r2SCAN+D3(BJ)-ATM run on hexagonal AlB2 (P6/mmm, no. 191), -2% uniaxial strain along [1-100] finished: calculated E_gap = 0.00 eV
LDA run on rhombohedral Nb2Co3Cu (R-3m, no. 166), -2% biaxial strain in the (10-10) plane finished: calculated E_gap = 0.00 eV
HSE run on hexagonal Nb6CuAsP (P-6, no. 174) finished: calculated E_gap = 0.00 eV
DD-RSH-CAM run on RbNCO (R3m) finished: calculated E_gap = 8.84 eV
HSE run on tetragonal NiCo6Ag (P4/mmm, no. 123), at 3 GPa (remark: doubtful: the cell isn't fully relaxed) finished: calculated E_gap = 0.00 eV
r2SCAN+rVV10 run on trigonal Nb2VSe4Te2 (P3m1, no. 156) finished: calculated E_gap = 0.00 eV
HSE06@PBE run on wurtzite LiBr, at 4.5 GPa finished: calculated E_gap = 6.48 eV; vs measured: LiBr (Fm-3m) at ambient pressure: band gap = 7.9 eV
LDA run on cubic CsHg (Pm-3m, no. 221) finished: calculated E_gap = 0.00 eV
HSE run on AgCuAl2S4 (I-42m), at 15 GPa finished: calculated E_gap = 2.95 eV
HSE run on rhombohedral Al6BAs7 (R3m, no. 160) finished: calculated E_gap = 1.09 eV
MGGAC run on trigonal Ni2CuIn2 (P-3m1, no. 164), -3% biaxial strain in the (0001) plane finished: calculated E_gap = 0.00 eV
PBEsol+U run on hexagonal Lu3O (P6322, no. 182) finished: calculated E_gap = 0.00 eV
r²SCAN run on monoclinic Ni2Cu4Al (C2/m, no. 12) finished: calculated E_gap = 0.00 eV
TASK run on O (C2/m), at 4.5 GPa finished: calculated E_gap = 1.12 eV
B3PW91 run on C11H13ClN2O (P-1), +1.5% uniaxial strain along [100] finished: calculated E_gap = 4.57 eV
HSE run on Pb2CdSSe2 (I4mm) finished: calculated E_gap = 0.45 eV
HSE run on rhombohedral RbLi2AsCl6 (R-3, no. 148) finished: calculated E_gap = 4.52 eV
r²SCAN run on orthorhombic ordered Cd0.6Hg0.4S (Imm2, no. 44), +1.5% biaxial strain in the (001) plane finished: calculated E_gap = 0.68 eV
BEEF-vdW run on purple plague (AuAl2) finished: calculated E_gap = 0.00 eV; vs measured: band gap = 0 eV (a metal, no gap)
GGA-PBEsol run on monoclinic Li2Ga2SiS6 (Cc, no. 9) finished: calculated E_gap = 2.41 eV
r²SCAN run on orthorhombic NiCuAl2 (Cmme, no. 67), on the lattice of IrCuAl2 finished: calculated E_gap = 0.00 eV
HSE run on rhombohedral CoRh3Sb4S4 (R3, no. 146), on the lattice of CoRh3As4S4 finished: calculated E_gap = 1.52 eV
rev-vdW-DF2 run on trigonal Ga3AlTeSe3 (P3m1, no. 156) finished: calculated E_gap = 0.40 eV
HSE06+D3(BJ) run on monoclinic C6H8N2Te2 (P21/c, no. 14), at 4.5 GPa finished: calculated E_gap = 0.00 eV
GGA-PBEsol run on PbSnTeSe (Pmm2), -1% uniaxial strain along [100] finished: calculated E_gap = 0.00 eV
HSE run on B20 PtAl, -2.4% uniaxial strain along [001], other dimensions held finished: calculated E_gap = 0.00 eV; vs measured: unstrained PtAl (cubic chiral B20 (FeSi type), P213): band gap = 0 eV (metallic, no gap)
HSEsol run on hexagonal Pt5Cu (P-62m, no. 189), +3.6% shear strain between [0001] and [1-100] finished: calculated E_gap = 0.00 eV
GW (G0W0@PBEsol) run on Ba2GeF8 (C2/m) finished: calculated E_gap = 9.12 eV
GGA-PBEsol run on cubic ScNi4Zn (F-43m, no. 216), +1.5% biaxial strain in the (001) plane finished: calculated E_gap = 0.00 eV
GW (G0W0@HSE06) run on trigonal Ga2AlN3 (P3m1, no. 156) finished: calculated E_gap = 4.38 eV; vs measured: Ga2AlN3 (alloy, P63mc): band gap = 4.09 eV (film, photoluminescence peak)
B1WC run on trigonal Hf4SnS7Se3 (P3m1, no. 156) finished: calculated E_gap = 1.33 eV
HSE run on orthorhombic NaNCO (Cmcm, no. 63) finished: calculated E_gap = 6.16 eV